Computed values

Pt3Sn overlayer on Re(0001) (+2% strain, 250 °C)
functional: RPBE
energy change of the most favourable swap with the second atomic layer: 0.62 eV
adsorption energy of CO: -0.809 eV

P-doped (10^19.75 cm⁻³) ZnTe alloyed with 5% CdTe and grown at 1000 °C with an anion share of 0.2
functional: VASP (PBEsol with hybrid band edges)
log10 of the hole concentration in cm⁻³: 19.65
common logarithm of the solubility per cubic centimeter: 19.38
dopant chemical potential relative to saturation: 0.179 eV

Zn in Al9Ga27N36
functional: VASP (PBE)
defect level above the VBM: 0.3525 eV
base-10 logarithm of the hole capture coefficient: -6.46 cm³/s
peak temperature in the DLTS spectrum: 171 K
electron capture coefficient (radiative): 2.50 10⁻¹³ cm³/s

Si–Si dimer with H3CO– on the left atom and –NH2 on the right under +1.8% applied strain
functional: VASP (PBE, half hole)
2p core-level shift (CLS) of the left silicon atom: 0.74 eV
right-atom Si 2p BE shift: 0.54 eV

chalcopyrite ZnSiAs2 (I-42d)
functional: the study of doping limits (r2SCAN+rVV10, against HSE06's band edges)
p-type Fermi-level pinning energy above the valence-band maximum: -0.38 eV
E_CBM − E_pin for n-type doping: 0.40 eV

GaO(OH) (P212121)
functional: HSE
theoretical band gap Eg: 5.3 eV
experimental value: GaO(OH) (Pnma): band gap = 4.9 eV (nanostructure, UV-vis absorption)

(0 1 3)-oriented orthorhombic Pt2Hf surface (Pnma, orthorhombic)
functional: r²SCAN
surface formation energy: 1.8 J/m2

Os3Pd/Os(0001), 300 °C, 100 Pa
functional: our DFT code (PBE)
remark: counted from water less hydrogen
ΔE_O: -0.43 eV

orthorhombic PdBa4Te5 (Immm, orthorhombic)
functional: r2SCAN+rVV10
ΔEf: -1.7 eV per atom

tetragonal K3VO4·2H2O (I-42d, tetragonal)
functional: r²SCAN
ΔEf: -1.8 eV per atom

Ru3Pt layer on the (0001) face of ruthenium held at 175 °C and 1000 Pa
functional: our DFT code (PBE)
remark: counted from water less hydrogen
ΔE_O: -0.11 eV

orthorhombic BiNd3O4Cl4 (Pmm2, orthorhombic)
functional: HSE
remark: 4f levels left out
theoretical lowest direct bandgap: 5.03 eV

(1 1 1)-oriented C15b Ni4MgCa surface, different surface termination
functional: r²SCAN
surface formation energy: 1.5 J/m2

orthorhombic SnLuNaO4 (Pnma, orthorhombic)
functional: r2SCAN+rVV10
mean atomic volume: 13 Å³/atom

+1%-strained NC–Si(O)(O)–O–Si–H dimer structure
functional: GGA-PBE
strain and steric energy: 0.63 eV per dimer
IP: 6.80 eV

rhombohedral VCr3Li2O8 (R-3m, rhombohedral)
functional: r2SCAN+U
ΔEf: -2.4 eV per atom

MgSnI4 (C2/m), (100) surface
functional: DD-RSH-CAM, with the vacuum from r2SCAN+rVV10
DD-RSH-CAM ionization energy (IE) of the lowest-energy facet: 5.79 eV
electron affinity (EA) from the DD-RSH-CAM hybrid functional: 2.82 eV

cubic AgPt6Mg (Fm-3m, cubic)
functional: GGA-PBE
magnetic moment per atom: 0.0 Bohr magnetons per atom

RaBeSe2 (C2/m), (001) surface
functional: r2SCAN+rVV10
surface formation energy: 0.4 J/m2

monoclinic MgCu2GeO4 (C2/c, monoclinic)
functional: r²SCAN
magnetic moment per atom: 0.0 Bohr magnetons per atom

(0001)-oriented rhombohedral Ti2Al3NaO9 surface (R-3, rhombohedral)
functional: r²SCAN
E_vac − E_VBM: 3.9 eV

Ca4Bi2Se (I-42d), interstitial H
functional: the study of a defect (r2SCAN+rVV10, against HSE06's band edges)
E_form (mid-gap Fermi level, growth conditions favoring the defect): 0.54 eV

tetragonal Pt8NbTi (P4/m, tetragonal)
functional: r²SCAN
magnetic moment per atom: 0.0 Bohr magnetons per atom

(1 0 0)-oriented tetragonal GaKGeTe4 surface (I-4, tetragonal), against: TiO2
functional: r²SCAN
ionization potential (semilocal DFT): 5.80 eV
electron affinity Eea calculated with a semilocal XC functional: 4.34 eV